Calculated properties

We ran PET-MAD-S 1.6 (machine-learned potential) on CdHgZn$_{6}$S$_{8}$ (No. 156) and found that its bulk modulus is 69 GPa. When titanium aluminide (No. 194) is calculated with r2SCAN, the bulk modulus is 113 GPa. Experimentally, TiAl (γ, P4/mmm) has a bulk modulus of 110 GPa (298 K). We ran GFN1-xTB (tight binding) on TiO2(B) (C2/m) (+1% uniaxial strain along [010]) and found that its volume is 10.6 Å³/atom. Experiment gives unstrained TiO2 (P42/mnm) a volume of 10.41 Å³/atom (diffraction). When γ-gallium selenide (No. 160) (uniaxial [1-100] strain of +2%, laterally clamped) is calculated with LDA (remark: without LO-TO splitting), the highest zone-center phonon frequency is 308 cm-1. In the lab, unstrained GaSe (γ, R3m) shows a highest zone-centre phonon of 307.4 cm⁻¹ (single crystal, 298 K, A1 mode, Raman scattering). When Pt$_{2}$IBr$_{3}$ (No. 1) (ε$_{biax}$ = -3% in the (001) plane, all other strains zero) is calculated with r2SCAN, the lowest optical phonon at the zone centre (negative if imaginary) is 35.56 cm⁻¹, the mean electronic relative permittivity is 7.101 and the long-wavelength refractive index (mean over directions) is 2.665. When TaNbSi2C4 (P3m1) (-4.5% biaxial strain in the (10-10) plane, other dimensions held) is calculated with r2SCAN, the energy relative to the unstrained cell is 87.01 meV/atom and the mean in-plane stress, positive in tension is -27.66 GPa. We ran r2SCAN on D1a WNi$_{4}$ (ε_[110] = +1.2%, uniaxial) and found that its lattice constant c is 3.491 Å, its density is 12.20 g/cm³, its mean distance to the nearest neighbour is 2.499 Å, its shortest distance from W to its first shell of neighbours is 2.508 Å, its longest distance from W to its first shell of neighbours is 2.565 Å and its mean transverse strain is -0.405 %. As measured, unstrained WNi4 (tetragonal b.c., ordered, I4/m) has a = 5.73, c = 3.553 Å (X-ray diffraction). When Ba$_{2}$PtCuSb$_{2}$ (No. 187) is calculated with HSE06, the density of states within about 0.2 eV of the Fermi level is 0.263 states/eV per atom, the shear modulus (Hill average) is 28.12 GPa, the Young's modulus (Hill average) is 72.00 GPa, the elastic constant C11 is 110.6 GPa, the elastic constant C12 is 57.42 GPa and the elastic constant C13 is 24.46 GPa.